Simulation summary

| crystal | symmetry | case | theory | mean atomic volume [Å³/atom] | experiment |
|---|---|---|---|---|---|
| MgSrSe2 | R-3m, no. 166 | - | PET-MAD-S 1.6 (machine-learned potential) | 25.3 | - |
| Cu2AgWTi | I4mm, no. 107 | - | r2SCAN | 14.5 | - |
| AlSc2GaB2N6 | Cm, no. 8 | -1% uniaxial strain along [100] | PBE | 10.5 | - |
| PbSnSeTe | P4/mmm, no. 123 | -1.5% uniaxial strain along [001] | r2SCAN | 30.7 | - |
| Ta3LaO9 | C2/m, no. 12 | -0.8% uniaxial strain along [001] | SevenNet-0 (machine-learned potential) | 14.4 | unstrained Ta3LaO9 (Pnma): volume 12.11 Å³/atom (diffraction) |
| ZrGe3O8 | Cmmm, no. 65 | - | PBEsol | 10.3 | - |
| NbScO4 | P-4m2, no. 115 | at 5 GPa | PBEsol | 10.2 | - |
| Li5MgP | P4/mmm, no. 123 | - | PET-OMat-S (machine-learned potential) | 18.5 | - |
| hcp Fe | - | - | MACE-MPA-0 (machine-learned potential) | 10.1 | Fe (Im-3m): volume 11.64 Å³/atom (10 K, diffraction) |
| Ta2W2Se7Te | P3m1, no. 156 | - | PBE+D3(BJ) | 21.1 | - |
| AlGaAsSb | P3m1, no. 156 | - | rSCAN | 26.1 | - |
| InGaAl2AsSb3 | Pm | -2% uniaxial strain along [010] | PBEsol | 28.4 | - |